Calculated properties

## Ba2BiPbS6 in P4/mmm
SCAN+rVV10 results
near-Fermi-level density of states (DOS, window half-width ≈ 0.2 eV): 0.465 states/eV per atom

## SnTi3C2Se2 in P3m1, at 6 GPa
SCAN results
near-Fermi-level density of states (DOS, window half-width ≈ 0.2 eV): 0.362 states/eV per atom

## Hf3Ti3CoSeS in P-6, no. 174
hybrid DFT (HSE06) results
near-Fermi-level density of states (DOS, window half-width ≈ 0.2 eV): 0.386 states/eV per atom

## La2MnAlO6 in R-3
DFT (LDA) results
near-Fermi-level density of states (DOS, window half-width ≈ 0.2 eV): 0.301 states/eV per atom
DOS spin polarization near EF: 100 %
highest spin moment of any atom: 3.744 μ_B

## GeSi2C3 in P3m1, no. 156
DFT (r2SCAN) results
near-Fermi-level density of states (DOS, window half-width ≈ 0.2 eV): 0.232 states/eV per atom

## Co5Ni in Cmmm, no. 65
PBEsol+SOC results
near-Fermi-level density of states (DOS, window half-width ≈ 0.2 eV): 1.173 states/eV per atom
highest spin moment of any atom: 1.666 μ_B
highest atom-resolved orbital moment mL in absolute value: 0.074 μ_B

## Mn3Sn in Pm-3n
PBEsol+SOC results
remark: not the ground state
near-Fermi-level density of states (DOS, window half-width ≈ 0.2 eV): 0.900 states/eV per atom
highest spin moment of any atom: 3.386 μ_B
highest atom-resolved orbital moment mL in absolute value: 0.012 μ_B
observed: Mn3Sn (hexagonal, AB-stacked breathing kagome, P63/mmc): ordered moment = 3 μB (for Mn, neutron diffraction)

## Mn3B4 in Immm, no. 71, (100) biaxial strain, ε = -0.8%
DFT (PBEsol) results
near-Fermi-level density of states (DOS, window half-width ≈ 0.2 eV): 0.619 states/eV per atom
DOS spin polarization near EF: 15.86 %
highest spin moment of any atom: 1.572 μ_B
E_strained − E_unstrained: 1.912 meV atom⁻¹
half-trace of the in-plane stress tensor (compression negative): -4.364 GPa
observed: unstrained Mn3B4 (orthorhombic, Immm): ordered moment = 2.92 μB (for Mn, 4.2 K, Mn I site)

## YFeB in P4/nmm, no. 129
r2SCAN+SOC results
near-Fermi-level density of states (DOS, window half-width ≈ 0.2 eV): 0.706 states/eV per atom
highest spin moment of any atom: 1.236 μ_B
highest atom-resolved orbital moment mL in absolute value: 0.025 μ_B

## WCo7 in Fm-3m, no. 225, (001) biaxial strain, ε = +1%
DFT (LDA) results
near-Fermi-level density of states (DOS, window half-width ≈ 0.2 eV): 1.232 states/eV per atom
DOS spin polarization near EF: -24.09 %
highest spin moment of any atom: 1.605 μ_B
MAE per atom (> 0 for easy axis): -0.032 meV atom⁻¹
MAE density (easy axis if positive): -0.487 MJ/m³
element-resolved orbital moment for the most magnetic element: 0.046 μ_B

## Ir3Si in I4/mcm, no. 140, (001) biaxial strain, ε = +3%
MS1 results
near-Fermi-level density of states (DOS, window half-width ≈ 0.2 eV): 0.673 states/eV per atom
E_strained − E_unstrained: 36.96 meV atom⁻¹
half-trace of the in-plane stress tensor (compression negative): 13.53 GPa

## Ru3CoAl4 in Cmmm, no. 65
DFT (LDA) results
near-Fermi-level density of states (DOS, window half-width ≈ 0.2 eV): 0.719 states/eV per atom

## CoFe in Cmme, no. 67
DFT (r2SCAN) results
near-Fermi-level density of states (DOS, window half-width ≈ 0.2 eV): 0.688 states/eV per atom
average vF: 4.016 10⁵ m/s
DOS spin polarization near EF: -61.58 %
highest spin moment of any atom: 2.685 μ_B
observed: Fe0.5Co0.5 (B2, Pm-3m): ordered moment = 3 μB (for Fe, ordered alloy, approximate value, polarised neutron diffraction)

## Sc2Ti6N in Fm-3m, no. 225, uniaxial strain ∥ [001]: -3%
DFT (r2SCAN) results
near-Fermi-level density of states (DOS, window half-width ≈ 0.2 eV): 1.194 states/eV per atom
E_strained − E_unstrained: 2.156 meV atom⁻¹
tension-positive uniaxial stress: -1.444 GPa

## Fe2CoNi in P4/mmm, no. 123, lattice fixed to that of Fe2NiPt
r2SCAN+SOC results
near-Fermi-level density of states (DOS, window half-width ≈ 0.2 eV): 0.935 states/eV per atom
highest spin moment of any atom: 2.963 μ_B
highest atom-resolved orbital moment mL in absolute value: 0.088 μ_B

## CoGa2Al6 in P-62m, no. 189
DFT (r2SCAN) results
near-Fermi-level density of states (DOS, window half-width ≈ 0.2 eV): 0.289 states/eV per atom

## InBN2 in P-6m2, no. 187, lattice fixed to that of GaBN2
rev-vdW-DF2 results
near-Fermi-level density of states (DOS, window half-width ≈ 0.2 eV): 0.202 states/eV per atom
average vF: 3.990 10⁵ m/s

## Ga5N3As2 in R3m, no. 160, lattice fixed to that of Ga5N3P2
MVS results
near-Fermi-level density of states (DOS, window half-width ≈ 0.2 eV): 0.049 states/eV per atom

## ZnSb2 in P-3m1, on the lattice of CdSb2
WC results
near-Fermi-level density of states (DOS, window half-width ≈ 0.2 eV): 0.440 states/eV per atom
average vF: 8.742 10⁵ m/s

## TaRhCoCu in F-43m, no. 216
SCAN results
near-Fermi-level density of states (DOS, window half-width ≈ 0.2 eV): 0.266 states/eV per atom
average vF: 4.006 10⁵ m/s

## Mo2Ga2C in P63/mmc, no. 194, ε = +1.6% along [0001], all other strain components zero
WC results
near-Fermi-level density of states (DOS, window half-width ≈ 0.2 eV): 0.418 states/eV per atom

## RbCuCoTe2 in I-4m2, no. 119, lattice fixed to that of RbCuMnTe2
DFT (LDA) results
near-Fermi-level density of states (DOS, window half-width ≈ 0.2 eV): 1.056 states/eV per atom
DOS spin polarization near EF: -58.81 %
highest spin moment of any atom: 1.868 μ_B

## epsilon-niobium mononitride, pressure: 3 GPa
SCAN results
near-Fermi-level density of states (DOS, window half-width ≈ 0.2 eV): 0.519 states/eV per atom

## In2AlAs2Sb in P-3m1, no. 164, under biaxial strain of -1.5% in the (0001) plane, other dimensions fixed
hybrid DFT (HSE06) results
near-Fermi-level density of states (DOS, window half-width ≈ 0.2 eV): 0.348 states/eV per atom